When TiNiCu (I4mm) is calculated with r²SCAN, the enthalpy of formation is -0.3 eV atom⁻¹. When Zr3B4C (#166) is calculated with r²SCAN, the enthalpy of formation is -1.0 eV atom⁻¹. When AlHfF7 (Pnma) is calculated with r²SCAN, the enthalpy of formation is -3.9 eV atom⁻¹. We ran r2SCAN+rVV10 on InNbMoO7 (#11) and found that its enthalpy of formation is -2.3 eV atom⁻¹. We ran r2SCAN+U on apatite-type Ca5V3O12(OH) (#173) and found that its enthalpy of formation is -3.0 eV atom⁻¹. We ran r²SCAN on KTa3InSb4 (#191) and found that its enthalpy of formation is -0.2 eV atom⁻¹. When La6Mg23 (#225) is calculated with r²SCAN, the enthalpy of formation is -0.1 eV atom⁻¹. We ran r²SCAN on Hf5O9S (#29) and found that its enthalpy of formation is -3.6 eV atom⁻¹. When Mg8TcSn7Sb16 (#81) is calculated with r2SCAN+rVV10, the enthalpy of formation is -0.1 eV atom⁻¹. When Cd4Te2SeS (I-4) is calculated with r2SCAN+rVV10, the enthalpy of formation is -0.6 eV atom⁻¹. We ran r²SCAN on γ-TiAl (P4/mmm) and found that its enthalpy of formation is -0.4 eV atom⁻¹. As measured, it has a formation enthalpy of -72.7 kJ/mol. When PdZr2AsTe2 (#166) is calculated with r²SCAN, the enthalpy of formation is -0.9 eV atom⁻¹. We ran r²SCAN on NiSn4Te2 (#164) and found that its enthalpy of formation is -0.1 eV atom⁻¹. When LaMnSbO6 (P312) is calculated with r2SCAN+U, the enthalpy of formation is -2.4 eV atom⁻¹. When Zr4PbC3Bi (#156) is calculated with r2SCAN+rVV10, the enthalpy of formation is -0.8 eV atom⁻¹. We ran r²SCAN on Co3RuPd2 (#99) and found that its enthalpy of formation is 0.1 eV atom⁻¹.